* L12 Pd3Ti in No. 221: rVV10 formation energy from the elements -0.61 eV per atom; vs measured: Pd3Ti (P63/mmc): formation enthalpy = -260 kJ/mol (powder, direct synthesis calorimetry)
* orthorhombic Ag3Cu3Sn2 in No. 47: PET-OMat-S (machine-learned potential) formation energy from the elements 0.07 eV per atom
* rhombohedral Cd2Pb3Se5 in No. 166: PBEsol volume per atom 25.9 Å³/atom
* tetragonal GaIn2N4Sc in No. 119: HSE06 ρ_calc 7.206 g/cm³, average nearest-neighbor distance 2.172 Å, lattice parameter a 4.550 Å, lattice constant c 8.911 Å, ⟨d⟩ from the In site to its 6 NNs 2.290 Å